Calculated properties

At the GGA-PBEsol level, zinc-blende AlP (under 6 GPa) shows a directionally averaged hole effective mass (harmonic mean) of 0.355 m₀, a modulus of rigidity (Hill average) of 45.04 GPa, a VRH-averaged elastic modulus E of 119.0 GPa, a C11 of 149.5 GPa and a C12 of 91.26 GPa.
At the MACE-MPA-0 (machine-learned potential) level, In2ScN3 in P-3m1 shows a modulus of rigidity (Hill average) of 94.07 GPa, a VRH-averaged elastic modulus E of 236.6 GPa, a C11 of 311.1 GPa, a C12 of 106.6 GPa, a C13 of 77.60 GPa and a C33 of 319.3 GPa.
According to GGA-PBEsol, BeZn2S3 in P3m1 (+3% biaxial strain in the (10-10) plane) has a directionally averaged hole effective mass (harmonic mean) of 0.440 m₀, a strain-induced change in total energy of 14.43 meV atom⁻¹ and an average in-plane stress (σxx + σyy)/2 (tensile > 0) of 4.396 GPa.
At the GGA-PBEsol level, tetragonal HfAl₃ in I4/mmm (at the lattice parameters of TiAl₃) shows a mean NN distance of 2.699 Å and a mean distance between the hafnium site and the 12 closest atoms of 2.810 Å.
According to vdW-DF-cx, galena (PbS) in Fm-3m has a volume per atom of 26.5 A^3/atom. In experiments on it, the volume is 25.91 Å³/atom (150 K, diffraction).
According to GGA-PBEsol, wurtzite InN in P6₃mc ((0001) in-plane biaxial strain of +4.5%) has a C44 of 54.78 GPa, a strain-induced change in total energy of 43.48 meV atom⁻¹, an average in-plane stress (σxx + σyy)/2 (tensile > 0) of 9.645 GPa, a Voigt-Reuss-Hill Poisson ratio ν_VRH of 0.281, a vL (polycrystal) of 5.096 km s⁻¹ and a shear sound speed (polycrystalline) of 2.813 km s⁻¹. Measurements on InN (P63mc) find a C44 of 55 GPa (film, grazing-incidence inelastic x-ray scattering).
According to r²SCAN, tetragonal TiTaMoAl in P4mm has an E_form of -0.31 eV/atom.
At the PET-MAD-S 1.6 (machine-learned potential) level, rhombohedral ScInN₂ in R-3m shows a C44 of 90.22 GPa, a Voigt-Reuss-Hill Poisson ratio ν_VRH of 0.253, a vL (polycrystal) of 7.276 km s⁻¹, a shear sound speed (polycrystalline) of 4.183 km s⁻¹ and an elastic Debye temperature θD of 605.8 K.